{"formula": "2H-SiC", "sg": "P63mc", "case": "started as wurtzite", "xc": "GGA-PBEsol", "frequency of the lowest Γ-point optical mode (negative values denote imaginary frequencies) [cm^-1]": 253.4, "mean electronic dielectric constant ε∞": 7.128, "mean long-wavelength refractive index": 2.670, "ne − no": 0.071, "lab value": "electronic permittivity 6.51 (2H, in the basal plane), refractive index 2.6686 (2H, at 500 nm); SiC (6-layer polytype, P63mc): size of the birefringence 0.043 (at 589 nm, Thibault's sodium-light value)"}
{"formula": "Nb2TaPbO6", "sg": "Amm2", "xc": "GGA-PBE", "remark": "doubtful: it includes the strain energy of another functional's geometry", "enthalpy of formation [eV/atom]": -1.95}
{"formula": "NbSe2", "sg": "P63/mmc", "case": "at 2 GPa", "xc": "r2SCAN+rVV10", "near-Fermi-level density of states (DOS, window half-width ≈ 0.2 eV) [states/eV per atom]": 0.861}
{"formula": "rock-salt RbCl", "sg": "Fm-3m", "xc": "r2SCAN+D3(BJ)", "volume per atom [Å3/atom]": 35.1, "lab value": "volume 35.63 Å³/atom (diffraction)"}
{"formula": "NbSiC2", "sg": "P3m1", "xc": "AM05", "near-Fermi-level density of states (DOS, window half-width ≈ 0.2 eV) [states/eV per atom]": 0.595, "avg. Fermi velocity vF [10⁵ m/s]": 2.999}
{"formula": "VBiC2", "sg": "P6_3mc", "xc": "SevenNet-0+D3(BJ) (machine-learned potential)", "remark": "doubtful: it relaxed to a cell whose proportions differ from the given one's by over 8%", "volume per atom [Å3/atom]": 14.6}
{"formula": "Na2Au2PbGe", "sg": "Cm", "case": "+4.5% biaxial strain in the (001) plane", "xc": "GGA-PBE", "unit-cell parameter a [Å]": 11.36, "lattice constant b [Å]": 4.838, "unit-cell edge length c [Å]": 7.746, "crystal density [g/cc]": 8.063, "mean nearest-neighbour distance [Å]": 2.835, "shortest Pb nearest-neighbour distance [Å]": 2.914}
{"formula": "Nb3Ta5C8", "sg": "R3m", "xc": "GGA-PBE", "volume per atom [Å3/atom]": 11.2}
{"formula": "SiSnO4", "sg": "Cmmm", "xc": "HSE", "calculated band-gap energy [eV]": 3.64}
{"formula": "Ru2Cl3Br3", "sg": "Pm", "case": "biaxial ε∥ = +1%, (001) plane", "xc": "PBE+D3(BJ)", "remark": "doubtful", "near-Fermi-level density of states (DOS, window half-width ≈ 0.4 eV) [states/eV per atom]": 0.605}
{"formula": "NbTiCl6", "sg": "Fm-3m", "case": "with the lattice vectors of ZrNbCl6", "xc": "SCAN", "near-Fermi-level density of states (DOS, window half-width ≈ 0.2 eV) [states/eV per atom]": 0.726}
{"formula": "Cd2SeTe", "sg": "C2/m", "xc": "rev-vdW-DF2", "mean distance between the cadmium site and the 5 closest atoms [Å]": 2.907}